Ta-Fe compound TaFe2 (P6_3/mmc) / vdW-DF-cx / net magnetic moment μ: 0.14 μB per atom
LiSrBO3 (P21/c) / r²SCAN / volume: 11.7 A^3/atom [measured: volume 11.64 Å³/atom (diffraction)]
Cr2GaC (P63/mmc) / rev-vdW-DF2 / elastic stiffness c33: 326 GPa / elastic stiffness c44: 131 GPa / elastic stiffness c66: 119 GPa
HoPO4 (I41/amd) / rev-vdW-DF2 / E_form: -3.18 eV atom⁻¹ [measured: formation enthalpy -1972 kJ/mol (powder, 298.15 K, oxide-melt solution calorimetry)]
cesium mercury sulfide (Cs2Hg3S4) (Ibam) / r2SCAN+D4 / volume: 29.6 A^3/atom [measured: volume 29.19 Å³/atom (293 K, diffraction)]
inverse Heusler Fe2CoGa / BEEF-vdW / net magnetic moment μ: 1.44 μB per atom [measured: Fe2CoGa (L2_1, Fm-3m): saturation moment per atom 1.27 μB]
AgSbO3 (Fd-3m) / r²SCAN / volume: 13.6 A^3/atom [measured: volume 13.44 Å³/atom (298 K, diffraction)]
CdCl2-type CoCl2 (R-3m) / vdW-DF-cx / E_form: -0.68 eV atom⁻¹ [measured: formation enthalpy -313 kJ/mol, or -1.08 eV/atom (298 K, assessed thermochemical data)]
YSAG (Y3Sc2Al3O12) / r2SCAN0 / cell length a: 12.276 Å [measured: a = 12.271 Å (garnet)]
Cu12Sb4S13 (I-43m), on the r2SCAN structure / HISS / computed band gap: 0.00 eV
w-AlN / r2SCAN+rVV10 / elastic stiffness c33: 384 GPa / elastic stiffness c44: 123 GPa / elastic stiffness c66: 134 GPa [measured: C33 390 GPa, C44 118 GPa (hexagonal, single crystal, 298 K), C66 131 GPa (single crystal, ultrasonic pulse-echo)]
antifluorite Mg2Ge (Fm-3m) / r²SCAN / ε∞: 13.0 [measured: electronic permittivity 13.9]